Simulation summary

[GGA-PBEsol] tetragonal TaNb7 [#139]: unit cell dimension a = 4.622 angstrom, unit-cell edge length c = 13.12 angstrom, mass density = 9.845 g cm⁻³, avg. NN distance rNN = 2.826 angstrom
[DD-r2SCANH] Cs4KCuO2S [P4/mmm]: computed VBM–CBM gap = 3.3 eV
[rVV10] monoclinic C10H18 [#14], at a pressure of 2 GPa: V/N = 6 Å³/atom [measured: C10H18 (P21/c) at ambient pressure: volume = 8.67 Å³/atom (150 K, diffraction)]
[HSE06+D3(BJ)] monoclinic Hf3TaS2Te5Se [#6], (010) biaxial strain, ε = +3%: computed VBM–CBM gap = 0.0 eV
[AM05] monoclinic IrPd2NiSi4 [#6] (remark: doubtful: it includes the strain energy of another functional's geometry): formation energy from the elements = -0.6 eV/atom
[HSE] orthorhombic Mg2HgZnSeTe3 [#25]: computed VBM–CBM gap = 1.8 eV
[evGW@r2SCAN] monoclinic C6F4S4 [#14]: computed VBM–CBM gap = 3.6 eV
[r²SCAN] In2Al3As4Sb [Imm2]: GH = 35.04 GPa, Young's modulus E in the Hill approximation = 88.96 GPa, isotropic Poisson ratio (VRH) = 0.269, estimated Vickers hardness (empirical correlation) = 5.291 GPa, longitudinal sound velocity vl (polycrystalline) = 4.890 km/s
[MACE-MPA-0 (machine-learned potential)] rhombohedral Mg2IrZnO6 [#146] (remark: without LO-TO splitting): highest phonon wavenumber at q = 0 (without LO–TO splitting) = 622 1/cm
[r²SCAN] rhombohedral BaGe7P12 [#148], (0001) biaxial strain, ε = -1%: computed VBM–CBM gap = 1.3 eV [measured: unstrained BaGe7P12 (R-3): band gap = 1.6 eV (powder, diffuse reflectance)]
[r²SCAN] tetragonal Sc2FeGa4Sn2 [#139]: elastic stiffness constant C33 = 164.8 GPa, elastic stiffness constant C44 = 18.35 GPa, isotropic Poisson ratio (VRH) = 0.320
[LDA+U] monoclinic NaBiHf2O6 [#12]: computed VBM–CBM gap = 3.2 eV
[LDA] monoclinic NaSnF2Br [#11], keeping the NaSnF2Cl lattice: hole effective mass (harmonic mean over directions) = 1.253 mₑ
[EAM (force field)] cubic Ta5Ti3 [#229]: lowest zone-center optical phonon frequency (negative if imaginary) = 69.42 1/cm
[LDA] tetragonal SrHg2Ga2 [#129]: electronic DOS in a window of about ±0.2 eV centered on the Fermi energy = 0.374 states/eV per atom
[HSE] orthorhombic CaFeOTe [#63]: computed VBM–CBM gap = 2.5 eV